DFT results

V2Pd3Au in Cm | r²SCAN | shear modulus μ: 71 GPa | elastic modulus (E): 187 GPa
triclinic Ag2ScRuO5 in P-1 | r²SCAN | cell volume per atom: 13.0 A^3/atom
rhombohedral gallium(III) chloride in R-3c | HSE06 | calculated energy gap: 3.00 eV
(H3O)Fe2O(AsF6)4F in Pmc21 | the RPA on the spins' coupling (on r2SCAN+U's orbitals) | E_AFM − E_FM (RPA): -208 meV per magnetic atom
orthorhombic NbPdS3 in Pmc21 | r2SCAN+rVV10 | cell volume per atom: 19.0 A^3/atom
tetragonal Mo3Mn in P4/mmm, (112)-oriented surface | r²SCAN | E_vac − E_F: 3.92 eV
monoclinic Fe3Ni3Sb4 in C2/m | r2SCAN+rVV10 (remark: the magnetic order is undecided) | net magnetic moment μ: 0.82 μB/atom
orthorhombic LiVSiO4 in Cmcm | r²SCAN | cell volume per atom: 9.7 A^3/atom
orthorhombic ZrOsB4 in Pbam | r²SCAN | bulk modulus: 283 GPa
monoclinic Ba3HfO5 in C2/m | r²SCAN | cell volume per atom: 19.7 A^3/atom
trigonal CaFe8In4V2O24 in P-3m1 | r2SCAN+U | cell volume per atom: 12.1 A^3/atom
rhombohedral magnesium silicon nitride in R-3m | PBEsol | D_calc: 3.96 g cm⁻³ | decomposition energy (negative if stable): 214 meV/atom [experiment: MgSiN2 (Pna21): density = 3.12 g/cm³ (X-ray density, X-ray powder diffraction)]
B2 PdCu in Pm-3m | r²SCAN | ΔH_f: -0.12 eV atom⁻¹ [experiment: formation enthalpy = -25.3 kJ/mol]
orthorhombic HfMnB4 in Pbam, compare: mixture | RPBE against the same mixture relaxed again | ΔE_RPBE vs. competing-phase mixture: 14 meV/atom
Ta3N4 in P21/m | r²SCAN | D_calc: 13.80 g cm⁻³ | decomposition energy (negative if stable): -8 meV/atom | cohesive energy (E_coh): 7.46 eV atom⁻¹ | DOS at E_F: 0.21 per eV per atom
trigonal ScCr2As2 in P-3m1 | r2SCAN+rVV10 | D_calc: 5.74 g cm⁻³ | decomposition energy (negative if stable): 55 meV/atom | cohesive energy (E_coh): 4.32 eV atom⁻¹ | DOS at E_F: 0.16 per eV per atom